First-principles data

GGA-PBEsol gives rhombohedral CS₂Zr₃ [R3̄m] a density of 6.15 g/cm³ and a states at Fermi level of 0.19 per eV per atom.
r2SCAN meta-GGA predicts that orthorhombic H₂Na₇O₁₂P₃ [Pmn2₁] has an electronic permittivity of 2.13, a lowest optical vibration at Γ of 27 cm⁻¹, a highest vibration at Γ, with the longitudinal shift of 3283 cm⁻¹ and a mean frequency of the polar vibrations of 118 cm⁻¹.
optB86b-vdW gives rhombohedral Br₃InNa [R3̄] a net magnetic moment of 0.00 μB/atom.
GGA-PBEsol predicts that fluorite-type H₂Sc has a phonon-limited resistivity at 300 K along the best direction of 11.08 μΩ cm, a ratio of the highest to the lowest resistivity by direction of 1.00 and a resistivity at 300 K of a square wire 8 nm wide of 20.0 μΩ cm.
r²SCAN+D4 predicts that hexagonal Mo₂Te₆W [P6̄m2] has a density-of-states mass of the electrons of 2.24 mₑ, an electrons' least distance to the next band, among the states near their edge of 0.00 eV, an electron mass in the lightest direction of 0.60 mₑ, an electrons' distance to the next band at their edge of 0.00 eV, a density-of-states mass of the holes of 1.71 mₑ and a holes' least distance to the next band, among the states near their edge of 0.14 eV.
r2SCAN meta-GGA predicts that H-LaBO3 [P21/m] (remark: without LO-TO splitting) has a highest zone-center phonon frequency of 1273 cm-1.
GGA-PBE predicts that tetragonal NaSnZn [P4/nmm] has a net magnetic moment of 0.00 μB/atom.
time-dependent r²SCAN gives cubic HLi [Fm3̄m] a main peak of electron energy loss by TDDFT of 15.8 eV.
r²SCAN+rVV10 gives GeTe2 [I-42d] a calculated least direct gap of 1.17 eV.
r²SCAN+rVV10 gives tetragonal H₄Li₂Pt [I4/mmm] a bulk modulus of 37 GPa.
r2SCAN meta-GGA predicts that scheelite-type CrHoO₄ (remark: 4f moments left out; the magnetic order is undecided) has a net magnetic moment of 0.17 μB/atom.
r2SCAN meta-GGA gives orthorhombic Os₂ReRu [Pmm2] a volume of 14.0 Å³/atom.
r2SCAN meta-GGA predicts that orthorhombic MoO₆Rb₂Se [Pnma] has a calculated least direct gap of 3.53 eV.
r2SCAN meta-GGA predicts that tetragonal Ag₂BaMg₂ [I4/mmm] has a resistivity at 300 K of a square wire 8 nm wide in r2SCAN of 25.0 μΩ cm.
PBEsol, Reuss's bound at 300 K predicts that hexagonal SnZr₇ [P6̄m2] has a Reuss bulk modulus at 300 K by PBEsol of 100.1 GPa.
GGA-PBEsol predicts that triclinic O₂₁P₆SiTh₂ [P1̄] has a static dielectric constant of 7.3.
HSE06 hybrid DFT predicts that rhombohedral Cd₂LiSbTe [R3m] has a calculated least direct gap of 0.45 eV.
r²SCAN+rVV10 predicts that orthorhombic HfPbS₃ [Pnma] has a formation energy of -1.37 eV/atom.
GGA-PBEsol predicts that Li2PtSb [F-43m] (wavelength: 800, thickness: 10) has a least plasma energy over polarisations of 6.11 eV, a ratio of the second-greatest to the greatest of the three principal plasma energies of 1, a width of the clear window above the lowest plasmon of 0.00 eV, a reflectance at 800 nm of 83 %, a plasmonic quality −ε1/ε2 at 800 nm of 2.99 and a lightness L* of 51.
r2SCAN meta-GGA gives tetragonal Cu₂SeTe [P4mm] a net magnetic moment of 0.00 μB/atom.
isotropic Eliashberg theory in PBEsol gives Ac2BiTe [R-3m] a superconducting temperature by isotropic Eliashberg theory of 0.0 K.
r²SCAN+rVV10 gives triclinic As₅K₂S₉Tl [P1] a formation energy of -0.46 eV/atom.
HSE06 hybrid DFT gives LiBaInAs2 [Cccm] a calculated least direct gap of 1.02 eV and a density of 5.29 g/cm³.
r2SCAN meta-GGA predicts that rhombohedral O₈P₂RbTa [R3̄] has a volume of 15.5 Å³/atom.
rev-vdW-DF2 predicts that antifluorite Na₂O has a formation energy of -1.33 eV/atom. In the lab, it shows a formation enthalpy of -418 kJ/mol (298 K, NIST-JANAF thermochemical tables).
r2SCAN meta-GGA predicts that hexagonal BPTa₂ [P6₃/mmc] has a density of 12.00 g/cm³, a cohesive energy of 7.31 eV/atom and a states at Fermi level of 0.208 per eV per atom.
a learned potential, quasi-harmonic to first order, on a structure that the potential relaxed and DFT didn't predicts that cubic As₁₂BaCd₄ [Im3̄] has a mean linear thermal expansion at 300 K by a learned potential of 12.6 10⁻⁶/K, a mean linear thermal expansion from 300 to 1000 K by a learned potential of 12.9 10⁻⁶/K, a mean Grüneisen parameter at 300 K by a learned potential of 1.36, a thermal pressure coefficient at 300 K by a learned potential of 2.31 MPa/K, a thermal expansion along a at 300 K by a learned potential of 12.6 10⁻⁶/K and a thermal expansion along b at 300 K by a learned potential of 12.6 10⁻⁶/K.
r2SCAN meta-GGA predicts that tetragonal Os₂Zr [I4/mmm] has a formation energy of 0.16 eV/atom.
r2SCAN meta-GGA predicts that tetragonal BiTi [P4/nmm] has a net magnetic moment of 0.00 μB/atom.
self-consistent phonons (a learned potential corrected by PBEsol, on DFT's structure as the potential relaxed it when warm) predicts that rhombohedral BiLiTe₂ [R3̄m] (temperature: 300) has a lowest static frequency in the superlattice at 300 K by SCPH in a potential corrected to PBEsol of 17 cm⁻¹, a static frequency of the softest mode that doubles the cell at 300 K by SCPH in a potential corrected to PBEsol of 24 cm⁻¹, a static frequency of the lowest optical mode at Γ at 300 K by SCPH in a potential corrected to PBEsol of 62 cm⁻¹, a static frequency of the lowest optical mode at Γ, if it's polar, at 300 K by SCPH in a potential corrected to PBEsol of 62 cm⁻¹, an anharmonicity σ at 300 K by SCPH as relaxed by a learned potential corrected to PBEsol of 0.34 and a volume at 300 K by SCPH in a potential corrected to PBEsol of 29.20 Å³ per atom.
r2SCAN meta-GGA gives hexagonal AgS₂Zr [P6₃/mmc] a calculated band gap of 0.14 eV.
r²SCAN+rVV10 predicts that orthorhombic Ca₂GeIr₂ [Immm] has a density of 8.85 g/cm³, an energy above competing phases of 70 meV/atom, a cohesive energy of 5.34 eV/atom and a states at Fermi level of 0.52 per eV per atom.